Computed values

With HISS+SOC, we obtain for Cu2InLaO4 (P-3m1, trigonal) (+1.5% biaxial strain in the (0001) plane) a calculated smallest direct gap of 3.103 eV, an energy relative to the unstrained cell of 4.002 meV/atom and a mean in-plane stress, positive in tension of 2.663 GPa.

With BEEF-vdW, we obtain for AgRbS4Y2 (P-6m2, hexagonal) (remark: without LO-TO splitting) a highest zone-center phonon of 306 cm⁻¹.

With r2SCAN meta-GGA, we obtain for Rh2AlSi2 (C2/m) a volume of 14.4 Å³ per atom.

Calculations on Hg5Se2Te4Zn (P3m1, trigonal) with r2SCAN meta-GGA (remark: doubtful: two programs disagree under PBEsol) yield a lattice constant c of 22.09 Å.

Calculations on Rb4SSe (P4/mmm, tetragonal) (+0.5% biaxial strain in the (001) plane) with PET-MAD-S 1.6+D3(BJ) (machine-learned potential) yield a volume of 40.2 Å³ per atom.

Calculations on MgAg4Sn (F-43m) (on the lattice of MgCu4Sn) with DFT (PBEsol) yield a density of states within about 0.2 eV of the Fermi level of 0.127 states/eV per atom.

With DFT (PBEsol), we obtain for C4CaN4PbS4 (C2, monoclinic) (remark: without LO-TO splitting) a highest zone-center phonon of 2036 cm⁻¹.

Calculations on Ta2VFeCo2 (C2/m) with PBEsol+SOC yield a calculated band gap of 0.00 eV.

With r2SCAN meta-GGA, we obtain for CdMg4S4Se (I-4m2, tetragonal) a static dielectric constant of 6.8.

Calculations on θ-Al2Cu with rMS-RPBEl yield a calculated band gap of 0.00 eV. In the lab, it shows a band gap of 0 eV (Al2Cu type, a metal, no gap).

With optB88-vdW, we obtain for GeSn (P-3m1, trigonal) (at 2 GPa) a volume of 29.5 Å³ per atom.

With DD-RSH-CAM, we obtain for MgGa2Se2Te2 (C2) (-1% biaxial strain in the (100) plane) a calculated band gap of 2.65 eV.

With SevenNet-l3i5 (machine-learned potential), we obtain for AgAsF4 (P4/mmm) a volume of 13.6 Å³ per atom.

With DFT (PBEsol), we obtain for CoSi (cobalt monosilicide) (Pnma, orthorhombic) (-0.5% uniaxial strain along [010]) (remark: without LO-TO splitting) a highest zone-center phonon of 467 cm⁻¹. In the lab, unstrained CoSi (B20 cubic, P213) shows a highest zone-centre phonon of 423.4 cm⁻¹ (single crystal, 40 K, inelastic neutron scattering).

With r2SCAN meta-GGA, we obtain for Mo2NbPt (P4/mmm, tetragonal) a calculated band gap of 0.00 eV.

With DFT (PBEsol), we obtain for ZnSiO3 (zinc metasilicate) (R32, rhombohedral) a shear modulus (Hill average) of 87.01 GPa, a Young's modulus (Hill average) of 231.8 GPa, an elastic constant C11 of 365.2 GPa, an elastic constant C12 of 219.4 GPa and an elastic constant C13 of 117.3 GPa.

Calculations on BrClLi2 (P-4m2, tetragonal) with r2SCAN+D3(BJ) yield a lowest optical phonon at the zone centre (negative if imaginary) of 88.61 cm⁻¹, a mean electronic relative permittivity of 2.566, a long-wavelength refractive index (mean over directions) of 1.602 and a birefringence (extraordinary less ordinary index) of -0.001.

With DFT (PBEsol), we obtain for CdHg2Te5Zn2 (R3m, rhombohedral) (on the lattice of MgHg2Zn2Te5) (remark: without LO-TO splitting) a highest zone-center phonon of 187 cm⁻¹.

With WC, we obtain for AsB2Ga4N4P (Cm, monoclinic) a hole mass (harmonic mean over directions) of 0.300 m_e.

Calculations on AuGaO2 (R-3m, rhombohedral) (at 5 GPa) with MACE-MPA-0 (machine-learned potential) yield a volume of 12.2 Å³ per atom.

With DFT (PBEsol), we obtain for Ge6NbTi2 (C222, orthorhombic) a bulk modulus of 139 GPa.

Calculations on C2PTa4Zn (P-6m2, hexagonal) with MACE-MPA-0 (machine-learned potential) yield an elastic constant C44 of 137.6 GPa, a Poisson's ratio (Hill average) of 0.274, a longitudinal speed of sound in a polycrystal of 5.534 km/s, a transverse speed of sound in a polycrystal of 3.089 km/s and an elastic Debye temperature of 426.4 K.

Calculations on N2ScV (R-3m, rhombohedral) (on the lattice of ScTiN2) with PBEsol+DMFT yield a largest lasting moment of a d shell in the paramagnet of 0.662 μB, a largest instantaneous moment of a d shell of 1.843 μB and a mass enhancement of the quasiparticles of 1.791.

With r2SCAN meta-GGA, we obtain for GaIn5Rh4Ru2 (I4mm, tetragonal) (+2% uniaxial strain along [110]) a lowest optical phonon at the zone centre (negative if imaginary) of 68.66 cm⁻¹.